DFT results

HgPbSTe [R3m] by DFT (PBEsol) => heat of formation -0.22 eV/atom
Ba3Fe2Mn3O12 [P-62m] by DFT (r2SCAN) => maximum site-projected spin moment 3.590 μ_B
Hf3ZrSe8 [C2/m], -1% biaxial strain in the (100) plane by r2SCAN+D3(BJ) => largest Hf–ligand distance in the first coordination shell 2.657 Å, relative change in the (100) interplanar spacing 0.444 %
NbMoN2 [P63/mmc], +0.8% [0001] uniaxial strain by MACE-MPA-0 (machine-learned potential) => average volume per atom 10.4 Å^3/atom
Ti2N2ClBr [Pmm2] by DFT (LDA) => electron band mass 0.26 m_e
In4GaAlN6 [P3m1] by PET-MAD-S 1.6 (machine-learned potential) => elastic stiffness c44 57.18 GPa, Poisson's ratio (Hill) 0.309, Vickers hardness (empirical model) 10.19 GPa, longitudinal sound speed in the polycrystalline material 6.205 km s⁻¹, transverse wave speed c_T in a polycrystalline solid 3.261 km s⁻¹, Debye temperature from elastic wave velocities 450.9 K
Heusler FeCo2Si by DFT (PBEsol) => compression modulus 232 GPa
BiSbSe3, 2D sheet by PBE+D3 => CBM depth below vacuum 5.00 eV
InFeCrO4 [R3m] by DFT (PBE) => heat of formation -1.44 eV/atom
B2 AuCd [Pm-3m] by DFT (LDA) => compression modulus 134 GPa
MnFe2Ni [C2/m], (001)-plane biaxial strain: +2% by DFT (PBEsol) (remark: doubtful) => unit-cell parameter a 8.326 Å, lattice constant b 2.478 Å, unit cell dimension c 4.201 Å, density 8.798 g cm⁻³, nearest-neighbor distance averaged over all atoms 2.432 Å, smallest first-neighbour distance of nickel 2.439 Å
AlB2-type holmium diboride, (0001)-plane biaxial strain: -1% by PBE+U => average volume per atom 11.8 Å^3/atom; vs expt.: unstrained HoB2 (P6/mmm): volume 11.85 Å³/atom (diffraction)
CoBi2GeO6 [R3], (0001)-plane biaxial strain: -2.25% by DFT (LDA) => average DOS within approximately ±0.2 eV of the Fermi level 0.634 states/eV per atom, spin polarization near E_F -98.16 %, maximum site-projected spin moment 2.469 μ_B, strain energy 12.00 meV atom⁻¹, average in-plane normal stress (+ tensile, − compressive) -7.104 GPa
ZrTaSiGe [Pmn21] by PET-OMat-S (machine-learned potential) => average volume per atom 17.8 Å^3/atom
orthorhombic perovskite yttrium scandate by DFT (PBE) => unit-cell parameter a 5.741 Å, lattice constant b 7.994 Å, unit cell dimension c 5.454 Å, density 4.826 g cm⁻³, nearest-neighbor distance averaged over all atoms 2.131 Å, smallest first-neighbour distance of oxygen 2.092 Å; vs expt.: density 4.931 g/cm³ (perovskite, from unit-cell volume)
indium suboxide [Pn-3m] by DFT (LDA) => average DOS within approximately ±0.2 eV of the Fermi level 0.525 states/eV per atom
Li2Br3 [R-3c] by HSEsol => calculated E_gap 0.00 eV
CoFe3 [P4/mmm] by rSCAN => net magnetic moment μ 2.42 μB per atom; vs expt.: Fe0.75Co0.25 (alloy, Im-3m): saturation moment per atom 2.45 μB (magnetization)
Li2PdIn [F-43m], +0.75% uniaxial strain along [111] by DFT (PBE) => calculated E_gap 0.00 eV
YScInN3 [Cmmm] by DFT (PBE) => E − E(I4mm ordering) 13.58 meV atom⁻¹
Ga5AlN6 [P3m1], (0001)-plane biaxial strain: -1% by DFT (PBEsol) => relative change in the (0001) interplanar spacing 0.497 %
MgAl2 [Fd-3m], (001)-plane biaxial strain: +1.5% by DFT (PBE) => average DOS within approximately ±0.2 eV of the Fermi level 0.354 states/eV per atom, strain energy 2.205 meV atom⁻¹, average in-plane normal stress (+ tensile, − compressive) 1.332 GPa
AgIn2Sn2 [I4/mmm], +2% [110] uniaxial strain by PET-OMAD-S (machine-learned potential) => average volume per atom 23.9 Å^3/atom
Sn2AsBr [Amm2], +3% [100] uniaxial strain by rev-vdW-DF2 => largest As–ligand distance in the first coordination shell 2.635 Å, average strain perpendicular to the loading direction -0.866 %
MnFe5Co [Cm], +1.5% equibiaxial strain in (100), other strain components zero by DFT (PBE) => nearest-neighbor distance averaged over all atoms 2.451 Å, smallest first-neighbour distance of cobalt 2.441 Å, largest Co–ligand distance in the first coordination shell 2.492 Å
In2GaAlSb4 [P-42m] by DFT (PBE) (remark: doubtful) => elastic stiffness c13 30.59 GPa, elastic stiffness c33 63.54 GPa, elastic stiffness c44 28.19 GPa
InGaAl2N4 [Pm] by DFT (PBEsol) => average volume per atom 11.8 Å^3/atom
barium aluminum tantalate [P4/mmm], (001)-plane biaxial strain: -1% by DFT (r2SCAN) (remark: doubtful) => harmonic average of the effective mass of holes over crystal directions 1.374 m_e
rutile GeO2 [P42/mnm] by DFT (PBEsol) => Voigt–Reuss–Hill shear modulus 133.9 GPa, aggregate Young's modulus Y (VRH) 339.1 GPa, elastic stiffness c11 302.0 GPa, elastic stiffness c12 189.9 GPa, elastic stiffness c13 174.7 GPa; vs expt.: shear modulus 150.8 GPa (rutile structure, 298 K, isotropic average), Young's modulus 378 GPa (tetragonal, isotropic average), C11 337.2 GPa (single crystal, ultrasonics), C12 188.2 GPa (rutile structure, 298 K), C13 187.4 GPa (single crystal, ultrasonics)
BiSb3Se4Te2, 2D sheet, -0.8% in-plane biaxial strain by DFT (PBE) => nearest-neighbor distance averaged over all atoms 2.853 Å, distance between the outermost atomic planes 7.305 Å, smallest first-neighbour distance of antimony 2.716 Å, largest Sb–ligand distance in the first coordination shell 3.141 Å
Ti4VCN4 [Immm], (001)-plane biaxial strain: +1.6% by DFT (r2SCAN) => average DOS within approximately ±0.2 eV of the Fermi level 0.489 states/eV per atom, strain energy 8.951 meV atom⁻¹, average in-plane normal stress (+ tensile, − compressive) 9.463 GPa
LiNiHf2F11 [C2/m] by PBE+U => average volume per atom 13.6 Å^3/atom